{"compound": "Sr2ZrSnO6", "space_group": "P4/mmm", "system": "at 2.5 GPa", "method": "GGA-PBEsol", "a-axis length [Å]": 5.753, "length of lattice vector c [Å]": 4.097, "theoretical density [g/cm3]": 5.894, "average nearest-neighbor distance [Å]": 2.200, "⟨dNN⟩ (Zr site, 6-fold coordination) [Å]": 2.047}
{"compound": "ordered Ga0.5Al0.5N", "space_group": "#31", "system": "(100)-plane biaxial strain: -3%", "method": "PBE0@PBE", "calculated energy band gap [eV]": 5.24}
{"compound": "AgCuGa2Se4", "space_group": "I-4", "method": "PET-OMAD-S (machine-learned potential)", "atomic volume [Å3/atom]": 22.9}
{"compound": "ordered FeS0.5Se0.5", "system": "2D form, ε = +3% along the shortest lattice translation, zero transverse strain", "method": "GGA-PBEsol", "remark": "doubtful: the k-mesh, or the interpolation on it, may be too coarse", "workfunction [eV]": 4.61}
{"compound": "AlGaIn2Se6", "system": "2D form", "method": "GGA-PBE", "electron affinity [eV]": 4.20}
{"compound": "GeO4Ti", "space_group": "#216", "system": "-4.5% (001) biaxial strain, out-of-plane dimension fixed", "method": "PET-OMat-S (machine-learned potential)", "strain energy per atom [meV/atom]": 65.34, "average in-plane stress (σxx + σyy)/2 (tensile > 0) [GPa]": -10.97}
{"compound": "SiGe", "space_group": "R3m", "system": "-3% biaxial strain in the (11-20) plane", "observed": "Si0.5Ge0.5 (alloy, amorphous): optical gap 1.43 eV (film, hydrogenated a-Si,Ge:H, about 50 at.% Ge, magnetron sputtered, Tauc plot)", "method": "HSE", "remark": "doubtful: the k-points may have missed a band edge, or a crossing of bands", "calculated energy band gap [eV]": 0.41}
{"compound": "KCo2Zn9", "space_group": "P6/mmm", "system": "at 3 GPa", "method": "r²SCAN", "remark": "doubtful: the cell's symmetry or starting geometry may have kept it from a lower structure", "relative volume change [%]": -5.484}
{"compound": "SnS2 (stannic sulfide)", "space_group": "#227", "observed": "SnS2 (P-3m1): band gap 2.28 eV (single crystal, p-type, halogen-free vapor transport, 5% excess sulfur)", "method": "PBE+D3(BJ)", "calculated energy band gap [eV]": 1.17}
{"compound": "CGeSi2", "space_group": "#6", "system": "(001)-plane biaxial strain: -2.25%", "method": "GGA-PBEsol", "D(E) averaged from about 0.4 eV below to about 0.4 eV above EF [states/eV per atom]": 0.147, "average in-plane stress (σxx + σyy)/2 (tensile > 0) [GPa]": -6.344}
{"compound": "FeGe2Te2Se", "space_group": "P1", "method": "LDA", "remark": "not the ground state", "net magnetic moment μ [μB/atom]": 0.52}
{"compound": "Al2In", "space_group": "#164", "method": "GGA-PBEsol", "atomic volume [Å3/atom]": 19.6}
{"compound": "AlGaS3", "space_group": "#148", "method": "GGA-PBEsol", "atomic volume [Å3/atom]": 17.5}
{"compound": "ordered Ga0.5Al0.5Sb", "space_group": "#156", "method": "HSE", "calculated minimum direct band gap [eV]": 0.853}
{"compound": "SSe2TeZn4", "space_group": "#8", "method": "HSE03", "calculated minimum direct band gap [eV]": 1.868}
{"compound": "HfNi2O6Ti", "space_group": "#146", "method": "GGA-PBE", "ΔHf [eV atom⁻¹]": -2.19}
{"compound": "HfO6Sr2Ti", "space_group": "#225", "system": "(111)-plane biaxial strain: +0.8%", "method": "GGA-PBE", "strain energy per atom [meV/atom]": 1.494, "average in-plane stress (σxx + σyy)/2 (tensile > 0) [GPa]": 2.470}
{"compound": "GePb4C5", "space_group": "R3m", "method": "PET-OMAD-S (machine-learned potential)", "remark": "without LO-TO splitting", "highest-frequency Γ mode without LO–TO splitting [cm⁻¹]": 1428}
{"compound": "InGa4N5", "space_group": "R3m", "system": "+3% biaxial strain in the (0001) plane, other dimensions held", "method": "LDA", "remark": "doubtful", "strain energy per atom [meV/atom]": 27.26}
{"compound": "Cu2GaO4Sc", "space_group": "#164", "system": "(0001)-plane biaxial strain: -1.5%", "method": "GGA-PBE", "remark": "doubtful", "harmonic mean of the directional hole effective masses [m_e]": 1.280}
{"compound": "Mo3Se2SnTe6", "space_group": "#44", "method": "LDA", "remark": "doubtful: it includes the strain energy of another functional's geometry", "ΔHf [eV atom⁻¹]": -0.21}
{"compound": "zinc-blende gallium monophosphide", "space_group": "#216", "observed": "volume 20.24 Å³/atom (diffraction)", "method": "AM05", "atomic volume [Å3/atom]": 20.5}
{"compound": "P", "system": "sheet, +1.6% uniaxial strain along a shortest lattice vector", "method": "r²SCAN", "ionization potential (IP) [eV]": 5.02}
{"compound": "Al2CuRh", "space_group": "#123", "method": "GGA-PBE", "D(E) averaged from about 0.2 eV below to about 0.2 eV above EF [states/eV per atom]": 0.309, "Fermi velocity averaged over the Fermi surface [10⁵ m/s]": 7.156, "Hill shear modulus [GPa]": 63.62, "E_Hill [GPa]": 167.1, "elastic stiffness c11 [GPa]": 202.1, "elastic stiffness c12 [GPa]": 119.9}
{"compound": "BiGeSbTe4", "system": "2D form", "method": "LDA", "calculated energy band gap [eV]": 0.31}
{"compound": "Ag2AsBiSr2", "space_group": "#187", "method": "GGA-PBE", "a-axis length [Å]": 4.772, "length of lattice vector c [Å]": 8.617, "theoretical density [g/cm3]": 6.594, "average nearest-neighbor distance [Å]": 2.981}
{"compound": "SnMoS4", "space_group": "P-6m2", "system": "+2% biaxial strain in the (0001) plane, other dimensions held", "method": "LDA", "remark": "without LO-TO splitting", "highest-frequency Γ mode without LO–TO splitting [cm⁻¹]": 416}
{"compound": "O6ReW", "space_group": "#123", "method": "GGA-PBEsol", "remark": "doubtful: it includes the strain energy of another functional's geometry", "ΔHf [eV atom⁻¹]": -1.93}
{"compound": "Ba2MoO6Ti", "space_group": "#123", "method": "RPBE", "D(E) averaged from about 0.2 eV below to about 0.2 eV above EF [states/eV per atom]": 0.270}
{"compound": "H4MgO4Zn", "space_group": "#12", "system": "keeping the H4MgCdO4 lattice", "method": "PBE+D3(BJ)", "frequency of the lowest Γ-point optical mode (negative values denote imaginary frequencies) [cm⁻¹]": 130.7, "one-third of the trace of the high-frequency dielectric tensor": 2.983, "polarization-averaged long-wavelength refractive index": 1.727}
{"compound": "As2Ba3CaO", "space_group": "#123", "method": "GGA-PBE", "ΔHf [eV atom⁻¹]": -1.29}
{"compound": "Bi", "space_group": "C2/m", "observed": "Bi (phase not stated): band gap 0.8 eV (monolayer, planar honeycomb bonded to SiC(0001), topologically nontrivial gap)", "method": "GGA-PBEsol", "calculated energy band gap [eV]": 0.00}